| crystal | symmetry | system | method | remark | result | experimental value |
|---|---|---|---|---|---|---|
| Ge₄SSeTe₂ | Cm | - | rev-vdW-DF2 | - | hole mass (harmonic mean over directions) 0.309 m_e; energy relative to the Pm order with 33% unlike pairs 1.831 meV/atom | - |
| Ga₂PAs | P3m1 | - | DFT-PBE | - | lowest optical phonon at the zone centre (negative if imaginary) 65.53 cm⁻¹ | - |
| GeBi₃SbTe₇ | P3m1 | -0.75% equibiaxial strain in (0001) | rVV10 | - | strain normal to the (0001) plane 0.804 % | - |
| GeZr2NbO8 | P-4m2 | on the lattice of HfZr2NbO8 | DFT-PBEsol | - | mean distance to the nearest neighbour 2.014 Å; mean distance from the Ge site to its 4 nearest neighbours 2.000 Å | - |
| strontium aluminum germanide (SrAlGe) | P6̄m2 | - | DFT-r2SCAN | - | density of states within about 0.2 eV of the Fermi level 0.388 states/eV per atom; mean Fermi velocity 6.177 10⁵ m/s | - |
| In3GaTe2Se2 | F222 | -2% uniaxial strain along [001] | WC | - | volume 28 Å³/atom | - |
| ScGaO3 | R32 | +1% biaxial strain in the (0001) plane | CHGNet 0.3.0 (machine-learned potential) | - | energy relative to the unstrained cell 2.298 meV/atom; mean in-plane stress, positive in tension 3.337 GPa | - |
| Si₅NbC₃N₃ | P3m1 | - | DFT-PBE | - | density 4.185 g/cm³; mean distance to the nearest neighbour 1.931 Å; lattice constant a 2.896 Å; lattice constant c 17.01 Å; mean distance from the Si site to its 6 nearest neighbours 2.128 Å | - |
| W2TiVO8 | Pmmm | - | DFT-r2SCAN | doubtful | formation energy -2.5 eV/atom | - |
| rutile SnO2 | P42/mnm | at 4 GPa | MACE-MPA-0+D3(BJ) (machine-learned potential) | - | volume 12 Å³/atom | SnO2 (P42/mnm) at ambient pressure: volume = 11.92 Å³/atom (diffraction) |
| calcium cadmium bromide (CaCdBr₄) | P2/m | uniaxial [001] strain of +1.5% | PBE+D3(BJ) | - | energy relative to the unstrained cell 0.669 meV/atom; uniaxial stress, positive in tension 0.472 GPa | - |
| Hg₃SSeTe | Imm2 | constrained to the Cd₃SSeTe lattice | DFT-PBE | - | calculated band gap 0.0 eV | - |
| K₃Cl₂Br | P6̄m2 | - | DFT-PBE | - | calculated smallest direct gap 4.344 eV | - |
| strontium iron oxide (Sr₄Fe₄O₁₁) | Cmmm | uniaxial [001] strain of -3% | DFT-r2SCAN | - | lattice constant a 7.736 Å; lattice constant b 11.04 Å; lattice constant c 5.303 Å; density 5.498 g/cm³; mean distance to the nearest neighbour 2.036 Å; shortest distance from Sr to its first shell of neighbours 2.532 Å | Sr4Fe4O11 (Cmmm): a = 7.702, b = 10.974, c = 5.473 Å (diffraction, on the paper's own axes) |
| hafnium tin selenide (HfSnSe₄) | - | atomically thin sheet | DFT-r2SCAN | - | density of states within about 0.2 eV of the Fermi level 0.148 states/eV per atom | - |
| D019 YAl3 | P63/mmc | - | RPBE | - | lowest optical phonon at the zone centre (negative if imaginary) 120.5 cm⁻¹ | - |